Computed values

TiMo2RuN2 (Imm2), W substituting for Mo (site 2 of 2), 25% W | GGA-PBE | D(E) averaged from about 0.4 eV below to about 0.4 eV above E_F 0.546 states/eV per atom
Hf2ZrTiN4 (Pmmm), carbon on the nitrogen site (C(N)) (next to 4 Hf and 2 Ti), 25% C substitution | GGA-PBEsol | D(E) averaged from about 0.4 eV below to about 0.4 eV above E_F 0.312 states/eV per atom
Sn5Ge3 (P-43m), Al substituting for Ge, 1 in 12 | r²SCAN | lattice parameter a 6.246 Å | average bond length at the dopant site (4 nearest neighbors) 2.676 Å | lattice volume change on a per-atom basis 0.157 %
alpha-plumbous oxide (P4/nmm), nanosheet, 2-layer stack | RPBE | theoretical lowest direct band-gap energy E_dir 2.306 eV [expt.: bulk PbO (P4/nmm): smallest direct gap = 2.84 eV (300 K, optical absorption)]
diamond cubic elemental silicon (Fd-3m), (001) face, 6.8 Å thick hydrogen-passivated film | GGA-PBE | theoretical lowest direct band-gap energy E_dir 1.696 eV [expt.: bulk Si (Fd-3m): smallest direct gap = 3.5 eV (298 K, at zone centre)]
black arsenic, nanosheet, number of layers: 1 | r2SCAN+rVV10 | CBM depth below vacuum 3.88 eV
Mg2SnBr6 (C2/m), nanosheet, number of layers: 1 | PBEsol+D3 | ionization potential 6.34 eV
GeHfCl6 (R-3m) | HSE06@PBE | theoretical band gap 4.15 eV
hafnium(III) nitride (P63/mmc), (10-10) face, 8.1 Å thick layer | WC | theoretical band gap 0.00 eV [expt.: bulk HfN (Fm-3m): band gap = 0 eV (a metal, no gap)]
BaSrSi4 (I-4m2) | GGA-PBEsol | lattice parameter a 4.497 Å | lattice parameter c 13.92 Å | D_calc 3.979 g/cc | mean nearest-neighbor separation 2.634 Å | min. internuclear distance 2.310 Å
Ti2NbN3 (I4/mmm), tantalum on the niobium site (Ta(Nb)), 1-in-5 replacement | GGA-PBEsol | D(E) averaged from about 0.4 eV below to about 0.4 eV above E_F 0.412 states/eV per atom
Ca4InBi (P4mm) | rSCAN (remark: doubtful) | D(E) averaged from about 0.4 eV below to about 0.4 eV above E_F 0.636 states/eV per atom